At the optB88-vdW level, K2CdCl4 (space group C2/m) (remark: doubtful: it includes the strain energy of another functional's geometry) shows a formation energy of -1.9 eV per atom.
According to GGA-PBEsol, TaW2Mo (space group Immm) has a formation energy of -0.1 eV per atom.
According to BEEF-vdW, Al4In2PSb5 (space group Aem2) (remark: doubtful: it includes the strain energy of another functional's geometry) has a formation energy of -0.2 eV per atom.
At the optB88-vdW level, W2Mo3S6Se4 (space group Cm) (remark: doubtful: it includes the strain energy of another functional's geometry) shows a formation energy of -0.9 eV per atom.
According to GGA-PBEsol, D019 Ti3Al (remark: doubtful: it includes the strain energy of another functional's geometry) has a formation energy of -0.3 eV per atom. In experiments on it, the formation enthalpy is -100 kJ/mol, or -0.26 eV/atom.
According to PET-OMat-S (machine-learned potential), Ti3Co3NiPtAl2 (space group Cm) has a formation energy of -0.6 eV per atom.
At the GGA-PBEsol level, RbCdSbCl6 (space group P312) shows a formation energy of -1.2 eV per atom.
At the r²SCAN level, Cs2NaAs (space group P6_3/mmc) shows a formation energy of -0.5 eV per atom.
At the r2SCAN+SOC level, MgAg2Zn (space group Fm-3m) (remark: doubtful: it includes the strain energy of another functional's geometry) shows a formation energy of -0.1 eV per atom.
At the SevenNet-0 (machine-learned potential) level, RbMgRhCl6 (space group P312) shows a formation energy of -1.4 eV per atom.
According to rMS-RPBEl, FeCu2Al4 (space group R-3m) (remark: doubtful: it includes the strain energy of another functional's geometry) has a formation energy of -0.3 eV per atom.
According to r²SCAN, LaAuCu2 (space group Cmcm) has a formation energy of -0.4 eV per atom.